First-principles data

* In2TeS in Cm: DFT-PBE formation enthalpy -0.4 eV/atom
* HgBa2MnO4 in P4/mmm, No. 123: DFT-PBEsol net spin moment 0.4 μB per atom
* Ni in Im-3m: PW91 average DOS within approximately ±0.2 eV of the Fermi level 1.637 states/eV per atom, ⟨vF⟩ 2.760 10⁵ m/s, spin polarisation near the Fermi level -54.65 %, maximum local spin moment 0.533 μB [experimental value: Ni (Fm-3m): ordered moment = 0.6 μB (for Ni, reduced to saturation at 0 K)]
* MoSeTe in P6_3mc, No. 186: rev-vdW-DF2 harmonic average of the effective mass of holes over crystal directions 1.159 m0, Hill-averaged shear modulus GH 33.69 GPa, E_Hill 81.22 GPa, single-crystal elastic constant C11 149.8 GPa, single-crystal elastic constant C12 35.51 GPa
* MgZnGe2O6 in R3, No. 146, with the lattice vectors of MgZnSn2O6: optB88-vdW+U calculated energy band gap 1.9 eV
* Ga3AlAs4 in I-42m, +3% uniaxial strain along [100], other dimensions held: DFT-PBEsol lowest zone-center optical phonon frequency (negative if imaginary) 77.41 1/cm
* Hf4Ti2SiGeO16 in P-4m2, No. 115: PET-OMat-S (machine-learned potential) single-crystal elastic constant C44 52.34 GPa
* Mo4AlC3 in P6_3/mmc, No. 194, uniaxial strain ε = -3% along [11-20]: PET-OMAD-S (machine-learned potential) energy relative to the unstrained structure 7.010 meV atom⁻¹, uniaxial stress (+ tensile, − compressive) -6.077 GPa
* Li2ZnCdP2 in P-4m2, No. 115, uniaxial strain ε = -1% along [100]: DFT-PBE energy relative to the unstrained structure 0.608 meV atom⁻¹, uniaxial stress (+ tensile, − compressive) -1.069 GPa
* TaNbN2 in C2, No. 5: DFT (LDA) (remark: doubtful: it includes the strain energy of another functional's geometry) formation enthalpy -1.6 eV/atom
* TiTa2NbO8 in Immm, No. 71, under an applied pressure of 6 GPa: TPSS average DOS within approximately ±0.4 eV of the Fermi level 0.499 states/eV per atom
* Sr2NCl in R-3m, No. 166, under biaxial strain of +2% in the (0001) plane, other dimensions fixed: CHGNet 0.3.0+D3(BJ) (machine-learned potential) (remark: without LO-TO splitting) maximum zone-center phonon frequency (no LO-TO splitting) 313 1/cm
* In2SeS in R3m, No. 160, under biaxial strain of +1.5% in the (0001) plane, other dimensions fixed: PBE+D3(BJ) lowest zone-center optical phonon frequency (negative if imaginary) 41.47 1/cm
* Na2TaNbAs4 in C2/m: DFT-PBE formation enthalpy -0.4 eV/atom
* Hf3TaC4 in P4/mmm, No. 123: DFT-PBEsol average DOS within approximately ±0.2 eV of the Fermi level 0.185 states/eV per atom, Hill-averaged shear modulus GH 210.1 GPa, E_Hill 501.1 GPa, single-crystal elastic constant C11 540.4 GPa, single-crystal elastic constant C12 165.3 GPa, single-crystal elastic constant C13 107.0 GPa
* TiV2NbO8 in Cmm2, No. 35: DFT-PBE formation enthalpy -2.6 eV/atom